First-principles data

Formula, Space group, measured, Method, Result
Tc2O5F4, P21/c, "volume = 14.42 Å³/atom (133 K, diffraction)", r2SCAN+rVV10, V/N 13.8 Å^3/atom
Ag7Sb9O25, R3m, -, r²SCAN, V/N 13.2 Å^3/atom
RbYPo2, R-3m, -, r2SCAN+rVV10 shifted to the HSE06 gap, long-wavelength refractive index 2.65; electronic part of the relative permittivity (ε_el) 7.00; refractive index n (λ = 589 nm) 3.14; Δn(λ → ∞) 0.183; optical anisotropy Δn (589 nm) 0.442; photon energy at which the direct absorption coefficient reaches 1 μm⁻¹ 2.49 eV
MoNi2Si2, P4/mbm, -, r²SCAN, shear modulus G 122 GPa; tensile modulus 312 GPa; ν 0.28; crystallographic density D_x 7.56 g/cm^3; K 233 GPa; A^U 0.10
C6H3Ag2ClO4S, P2_1/c, -, r2SCAN+rVV10, electron effective mass parallel to the layers 1.0 m_0; electron density-of-states effective mass 2.2 m_0; effective conduction band density of states (300 K) 8.3e+19 cm^-3; energy separation between the two lowest conduction bands 0.31 eV; effective hole mass 8.9 m_0; effective mass of holes within the layers 12 m_0
RbIn2CrF6, Pnnm, -, r2SCAN+U, energy above the convex hull 44 meV atom⁻¹; crystallographic density D_x 4.26 g/cm^3
EuCd2Sb2, P-3m1, -, r2SCAN+rVV10, real part ε_1 of the complex permittivity for 633 nm light 19; imaginary dielectric function ε_2(633 nm) 6.1
V3SiC, Cmcm, -, r²SCAN, calculated E_gap 0.00 eV
Bi2MgTe4, R-3m, -, r2SCAN+rVV10, formation energy from the elements -0.47 eV/atom
Ba2SrBi2, P-3m1, -, r2SCAN+rVV10, hole eff. mass (ab plane) 1.5 m_0; effective mass of holes in the c direction 0.12 m_0
Y6O5F8, C222, -, r²SCAN, m_e*[010] 1.1 m_0; m_e*[001] 1.4 m_0; a-axis electron effective mass 1.4 m_0
V2Ru3Ge2, R3m, -, r²SCAN, V/N 14.5 Å^3/atom
Li2USn3Se6, C2/m, -, r2SCAN+rVV10, d_NN(Li–Se) 2.81 Å; d_NN(U–Se) 2.82 Å; d_NN(Sn–Se) 2.90 Å
NbCoAl5, P4/mmm, -, r²SCAN, V/N 15.2 Å^3/atom
La2AgAu2, P4/mbm, -, r²SCAN, formation energy from the elements -0.72 eV/atom
Mg2VO2(BO3), Pbam, -, r2SCAN+U shifted to the HSE06 gap, photon energy at which the direct absorption coefficient reaches 1 μm⁻¹ 2.96 eV; calculated optical absorption onset relative to E_g 0.21 eV; photon energy at which the direct absorption coefficient reaches 10 μm⁻¹ 2.99 eV; optical absorption coefficient for vertical transitions at a wavelength of 589 nm 0.00 per μm; ideal solar conversion efficiency of a 0.5 micron thick PV cell without phonon-assisted absorption 4.4 %